Calculated properties

crystal  space group  system  method  remark  result  experiment
La4S2TeSeH4  C2/m  +0.8% biaxial strain in the (001) plane  mBEEF  -  calculated band gap 2.5 eV  -
molybdenum phosphide  P-6m2, no. 187  (0001) biaxial strain, ε = +0.5%  GW (G₀W₀@PBE)  -  calculated band gap 0.0 eV  unstrained MoP (P-6m2): band gap 0 eV (a metal, no gap)
β-silver cadmium iodide  I-42m, no. 121  -  HSE06  -  calculated E_g^dir 2.966 eV  -
Zn3CaO4  Pm-3m, no. 221  -  AM05  doubtful: the cell and its end members may not have kept one structure  CaO–ZnO mixing energy (Fm-3m endmembers as reference) 93.10 meV per atom  -
VTi2Se4Te2  C2/m  -  r2SCAN+rVV10  -  magnetization M 0.2 μB/atom  -
SnTi2Sr3O9  P-3m1, no. 164  -3.6% strain along [11-20], no Poisson relaxation  HSE06  -  calculated band gap 4.2 eV  -
La6WO12  R-3  -  HSE06  -  calculated E_g^dir 4.753 eV  -
zinc-blende InP  F-43m  -  PBEsol  -  mean κ_lat (T = 300 K) 66.64 W/(m·K); direction-averaged lattice contribution to the thermal conductivity at 300 K with every element isotopically pure 67.37 W/(m·K)  thermal conductivity 0.7 W/(cm K) (zincblende, 300 K)
In2Ni3Te2  R-3m, no. 166  -  SevenNet-0 (machine-learned potential)  -  average volume per atom 20 Å³/atom  -
Cu2LiKBr4  I222, no. 23  -  PET-OMat-S (machine-learned potential)  -  bulk elastic modulus 10 GPa  -
InRbF2Cl2  P4/mmm, no. 123  -  TM  -  calculated E_g^dir 3.850 eV  -
RuHfZr4  P4/mmm, no. 123  -  PBEsol  -  bulk resistivity at room temperature 38 μΩ·cm  -
Fe5Hf  F-43m, no. 216  at 2.5 GPa  PBEsol  -  magnetization M 1.6 μB/atom  -
Cu2LuLaO2S2  P4mm, no. 99  -  r2SCAN  -  lowest optical-branch frequency at the BZ center (negative for an imaginary mode) 45.85 cm^-1; average ε_∞ 6.747; polarization-averaged long-wavelength refractive index 2.597  -
NbRhSi  F-43m  -  PBEsol  -  ΔE_f -0.7 eV atom⁻¹  -
Al2InAs3  I-4m2, no. 119  -  r2SCAN  -  arithmetic mean of the Voigt and Reuss shear moduli 38.81 GPa; polycrystalline Young's modulus (Hill) 98.26 GPa; stiffness matrix element C11 130.4 GPa; stiffness matrix element C12 27.80 GPa; stiffness matrix element C13 52.37 GPa  -
Ga3BN2P2  P-4m2, no. 115  -  PET-OMAD-S (machine-learned potential)  -  ΔE_f -0.3 eV atom⁻¹  -
In2Al2PAs3  C2/m, no. 12  (001) biaxial strain, ε = +3.6%  HSE06  -  average volume per atom 21 Å³/atom  -
MoNb2Ti  Fm-3m, no. 225  -  PET-OMAD-S (machine-learned potential)  without LO-TO splitting  top zone-centre optical mode 252 cm^-1  -
CaRbCO3F  P-6m2, no. 187  cell parameters taken from RbSrCO3F  vdW-DF3-opt2  -  calculated band gap 3.8 eV  -
Ca3PBr3  Pm-3m, no. 221  cell parameters taken from Ca3AsBr3  HSE06  -  calculated band gap 2.6 eV  -
AgZr4  I4/mmm, no. 139  -  MACE-MPA-0 (machine-learned potential)  -  average volume per atom 22 Å³/atom  -
Ti2Na2RbCsO6  Amm2, no. 38  -  HSE06  -  average volume per atom 15 Å³/atom  -
ZnAl2O4 spinel  Fd-3m  -0.75% uniaxial strain along [110]  rigid-ion Morse (force field)  -  average volume per atom 9 Å³/atom  unstrained ZnAl2O4 (Fd-3m): volume 9.44 Å³/atom (diffraction)